Simulation summary

Within r²SCAN+U, Na2CrO3 in C2/c is found to have a formation energy of -2.05 eV/atom. monoclinic F3O3PTi in P21/c was studied in r²SCAN+rVV10, where its formation energy equals -3.07 eV/atom. In experiments on GaN (P63mc), the formation enthalpy is -130 kJ/mol (a quantity whose measured values have been debated). Within r²SCAN, GaN is found to have a formation energy of -0.65 eV/atom. cubic GaPtZn in F-43m was studied in r²SCAN, where its formation energy equals -0.54 eV/atom. tetragonal AsSU in P4/nmm was studied in GGA-PBE, where its formation energy equals -1.14 eV/atom. Experimentally, BeAl2O4 (chrysoberyl, Pnma) has a formation enthalpy of -2300.8 kJ/mol (298 K). Within r²SCAN, BeAl2O4 in P-3m1 is found to have a formation energy of -3.17 eV/atom. monoclinic Hf2Mg3S8Ta2 in P2/m was studied in GGA-PBEsol, where its formation energy equals -1.33 eV/atom. (H2S)(Br2) in Imm2 was studied in r²SCAN+rVV10, where its formation energy equals -0.14 eV/atom. CeFe2C2 in Fddd was studied in r²SCAN, where its formation energy equals -0.10 eV/atom. ullmannite-type BiIrSe was studied in GGA-PBE, where its formation energy equals -0.23 eV/atom. Within r²SCAN, orthorhombic Cs2Pd3S4 in Fmmm is found to have a formation energy of -0.90 eV/atom. hexagonal Al3Hf3NiPd2 in P-62m was studied in r²SCAN, where its formation energy equals -0.73 eV/atom.